DFT results

monoclinic Mo$_{3}$S$_{2}$SeTe$_{3}$ (space group Cm), point defect $\mathrm{In_{Mo}}$ (next to 1 S, 2 Se and 3 Te), 1 of 15 replaced
functional: HSEsol
remark: doubtful
calculated width of the largest electronic gap close to E$_{F}$: 0.736 eV
calculated HOMO-LUMO gap: 0.736 eV

monoclinic MgPb$_{2}$SnTe$_{4}$ (space group P2/m)
functional: HISS
calculated width of the largest electronic gap close to E$_{F}$: 0.510 eV
calculated HOMO-LUMO gap: 0.510 eV

tetragonal CuBO$_{2}$ (space group I$\bar{4}$2d)
functional: evGW@r2SCAN
calculated width of the largest electronic gap close to E$_{F}$: 3.431 eV
calculated HOMO-LUMO gap: 3.431 eV

NiSe2V2O10 (space group P-1)
functional: HSE06
calculated width of the largest electronic gap close to E$_{F}$: 3.299 eV
calculated HOMO-LUMO gap: 3.299 eV
maximum spin magnetic moment on a single atom: 1.758 μ_B

CuGaCr4S8 (space group F-43m)
functional: HSE03
remark: not the ground state
calculated width of the largest electronic gap close to E$_{F}$: 0.709 eV
calculated HOMO-LUMO gap: 0.709 eV
maximum spin magnetic moment on a single atom: 2.961 μ_B
expt.: ordered moment 2.47 μB (for Cr, 2 K, powder neutron diffraction)

MgCdZnS3 (space group C2), Hg substituting for Cd, 1 in 5
functional: M05-2X
calculated width of the largest electronic gap close to E$_{F}$: 5.045 eV
calculated HOMO-LUMO gap: 5.045 eV

trigonal Mg$_{3}$Nb$_{6}$O$_{11}$ (space group P$\bar{3}$m1), point defect $\mathrm{Ag_{Nb}}$, 1 of 12 replaced
functional: r2SCANh
calculated width of the largest electronic gap close to E$_{F}$: 0.737 eV
calculated HOMO-LUMO gap: 0.737 eV

TiSi2-type RuAl$_{2}$, point defect $\mathrm{Os_{Ru}}$, 1 of 8 replaced
functional: HISS
remark: doubtful: the step to a band edge, which was taken from another method's bands, may not hold here
calculated width of the largest electronic gap close to E$_{F}$: 0.824 eV
calculated HOMO-LUMO gap: 0.824 eV
expt.: undoped RuAl2 (Fddd): band gap 0.3 eV (polycrystal, 95% dense, Arrhenius fit of resistivity above 500 K)